Simulation summary

chalcopyrite CuGaSe2 (space group #122) (under biaxial strain of -0.5% in the (100) plane) was studied in r2SCAN+D4, where its average volume per atom equals 21.4 Å3/atom. Experimentally, unstrained CuGaSe2 (I-42d) has a volume of 21.76 Å³/atom (293 K, diffraction).